Calculated properties

## Pb4Sn3S6Se (#8), at 4 GPa
r²SCAN results
average volume per atom: 24.6 Å^3/atom

## scandium titanium oxide Sc2Ti2O7 (#227)
HSE06 results
average volume per atom: 10.7 Å^3/atom

## intermetallic Mn4Ni5 (#139)
HSE06 results
remark: not the ground state
average volume per atom: 13.0 Å^3/atom

## Sn2As2Se (#166)
rev-vdW-DF2 results
average volume per atom: 24.1 Å^3/atom

## Y4N2STe2 (#12), +1.6% uniaxial strain along [001]
PET-MAD-S 1.6 (machine-learned potential) results
average volume per atom: 24.4 Å^3/atom

## Mo3S4 (R-3), -2.25% uniaxial strain along [1-100]
non-SCC DFTB+LJ (tight binding) results
remark: doubtful: the cell isn't fully relaxed
average volume per atom: 21.4 Å^3/atom
measured: unstrained Mo3S4 (R-3): volume = 18.99 Å³/atom (diffraction)

## CH4N2Se (P-421m), +2% biaxial strain in the (001) plane
MACE-MPA-0+D3(BJ) (machine-learned potential) results
average volume per atom: 13.8 Å^3/atom

## vanadium platinum boride V3PtB4 (#47), -1.5% biaxial strain in the (001) plane
PET-OMAD-S (machine-learned potential) results
average volume per atom: 9.1 Å^3/atom

## intermetallic PuTl3 (#221), +4.5% biaxial strain in the (111) plane
HSE06 results
average volume per atom: 28.9 Å^3/atom

## intermetallic CrFeIr2 (#47), +1% biaxial strain in the (001) plane
PBEsol results
remark: doubtful
average volume per atom: 12.9 Å^3/atom

## niobium iridium nickel silicide Nb3IrNi3Si5 (#160)
MACE-MPA-0 (machine-learned potential) results
average volume per atom: 15.5 Å^3/atom

## barium gold phosphide BaAu2P4 (#70)
r²SCAN results
average volume per atom: 23.2 Å^3/atom
measured: volume = 22.54 Å³/atom (293 K, diffraction)

## lanthanum bismuth oxide LaBiO3 (#12)
N12 results
average volume per atom: 18.0 Å^3/atom

## BN (F-43m)
LDA results
average volume per atom: 5.7 Å^3/atom
measured: volume = 5.91 Å³/atom (diffraction)

## SO2Cl2 (#43)
vdW-DF2 results
average volume per atom: 21.3 Å^3/atom

## C5FeSe5 (#15)
r²SCAN+rVV10 results
average volume per atom: 24.6 Å^3/atom